Task: estimate the r²SCAN result for CuPt-ordered GaAlAs₂ (temperature: 300).
Answer: lattice thermal conductivity in its best direction at 300 K by the Boltzmann equation in r2SCAN 45.19 W/(m K), mean lattice thermal conductivity with one isotope of each element at 300 K by the Boltzmann equation in r2SCAN 43.68 W/(m K), share of the heat-carrying phonons' scattering that is by four-phonon collisions at 300 K by the Boltzmann equation in r2SCAN 10.1 %, free path beyond which half of the heat is carried at 300 K by the Boltzmann equation in r2SCAN 183.4 nm, lattice thermal conductivity along a at 300 K by the Boltzmann equation in r2SCAN 45.19 W/(m K) and lattice thermal conductivity along b at 300 K by the Boltzmann equation in r2SCAN 45.19 W/(m K)
In the lab, Al0.5Ga0.5As (alloy, F-43m) shows a thermal conductivity of 11 W/(m K) (alloy).

Task: estimate the HSE result for ZnSiAs2 (Pna21).
Answer: calculated band gap 1.71 eV
In experiments on ZnSiAs2 (I-42d), the band gap is 1.7 eV.

Q: What does r²SCAN+rVV10 give for Tl₂ZnSnTe₄ (#121)?
A: The density is 7.26 g/cm³, the energy above competing phases is -3 meV/atom and the cohesive energy is 2.86 eV/atom.

Q: What does evGW0 from r²SCAN give for wurtzite MgS?
A: The least direct gap by evGW0 is 5.82 eV.

Q: What does r²SCAN give for FeNi₈ (#65)?
A: The volume is 10.7 Å³ per atom.

Task: estimate the r²SCAN result for the (0 1 1) face of Co₂NiB (#62).
Answer: work function 4.68 eV

Q: What does ensemble Monte Carlo (on r²SCAN's valleys corrected by HSE06) give for SrCdSn2O6 (R-3) (bands: hse06, direction: fastest, kelvin: 300, field: 300, length: 50) (remark: still rising where the simulation ends)?
A: The maximum drift velocity of electrons is 2.26 10⁷ cm/s.

Task: estimate the r²SCAN result for BeBCN₃ (#176).
Answer: energy of formation -0.87 eV per atom

Q: What does r²SCAN give for Ca3SiO (Pnma)?
A: The lattice thermal conductivity in its best direction at 300 K by the Boltzmann equation in r2SCAN is 3.62 W/(m K).

Task: estimate the r²SCAN result for RaPbF₆ (#148).
Answer: Debye mean of the sound speeds 1.91 km/s, highest sound speed in any direction 3.85 km/s, lowest sound speed in any direction 1.30 km/s, acoustic impedance of a polycrystal 22.1 MRayl and least lattice thermal conductivity at 300 K by Cahill's model 0.56 W/(m K)

Task: estimate the r²SCAN result for PbNb₂O₆ (#163).
Answer: density 6.20 g/cm³, energy above competing phases 21 meV/atom and cohesive energy 6.20 eV/atom
As measured, PbNb2O6 (changbaiite, R3m) has a density of 6.48 g/cm³.

Task: estimate the r²SCAN result for the (1 1 1) face of LiTl₂FeF₆ (#225) (remark: may be polar).
Answer: surface energy 0.47 J/m²

Q: What does HSE give for Rb₂PbO₃ (#12)?
A: The calculated least direct gap is 2.22 eV and the calculated band gap with spin-orbit coupling is 2.11 eV.

Q: What does r²SCAN+U give for BaCrP₂O₇ (#2)?
A: The net moment is 0.00 μB per atom.

Q: What does HSE give for Be2Ga4Sn2SiO14 (P21)?
A: The energy of formation is -2.09 eV per atom.

Q: What does HSE give for cinnabar-type HgTe?
A: The calculated band gap is 1.27 eV.
As measured, HgTe (F-43m) has a band gap of 0 eV (a semimetal, at an unstated temperature).